- 1T-NbS2 (P-3m1), -0.5% uniaxial strain along [0001]: HSE06+D3(BJ) theoretical band gap 0.00 eV; vs lab value: unstrained NbS2 (P63/mmc): band gap 0 eV (a metal, no gap)
- Mo4Ru5Al (P4/mmm), +1.5% shear strain between [100] and [001]: r²SCAN theoretical band gap 0.00 eV
- ScGaAl<sub>2</sub>N<sub>4</sub> (Pm, monoclinic), Pm order with 46% unlike pairs: evGW0@r2SCAN theoretical band gap 4.76 eV
- HfSSe (C2/m, monoclinic): mBEEF theoretical band gap 1.04 eV
- ZrTi<sub>3</sub>Si<sub>3</sub>Ge (Pm, monoclinic): LDA theoretical band gap 0.00 eV
- Pb<sub>2</sub>SeS (P4/mmm, tetragonal): LDA (VWN) theoretical band gap 0.18 eV; vs lab value: PbS0.5Se0.5 (alloy, Fm-3m): band gap 0.33 eV (300 K)
- TaW<sub>3</sub>S<sub>4</sub>Se<sub>4</sub> (Imm2, orthorhombic), -2.4% biaxial strain in the (010) plane: HSE06+D3(BJ) theoretical band gap 0.00 eV
- Cs<sub>3</sub>Rb<sub>2</sub>CuBiSb (R3m, rhombohedral), at 6 GPa: PBE0 theoretical band gap 2.32 eV
- NiGe (C2/m, monoclinic): r2SCAN+rVV10 theoretical band gap 0.00 eV
- CdGeBr<sub>4</sub> (C2/m, monoclinic): r2SCAN+rVV10 theoretical band gap 2.76 eV
- Au<sub>3</sub>NbS<sub>2</sub>Se<sub>2</sub> (Cmm2, orthorhombic): vdW-DF-C09 theoretical band gap 0.68 eV
- CdS (P4<sub>2</sub>/mnm, tetragonal): r2SCAN+D3(BJ) theoretical band gap 1.66 eV; vs lab value: CdS (hexagonal): band gap 2.5 eV (direct, bulk)
- HfRu<sub>3</sub>C (Pm-3m, cubic): LAK theoretical band gap 0.00 eV
- B<sub>2</sub>SbAs (Cm, monoclinic), Cm order with 56% unlike pairs: evGW0@PBEsol theoretical band gap 1.17 eV
- Hf4MoSi3 (I4/mcm), +1.6% biaxial strain in the (110) plane, other dimensions held: PBEsol theoretical band gap 0.00 eV
- Mg<sub>2</sub>SnCdSe<sub>4</sub> (C2/m, monoclinic), +1.5% biaxial strain in the (010) plane, other dimensions held: PBEsol theoretical band gap 0.17 eV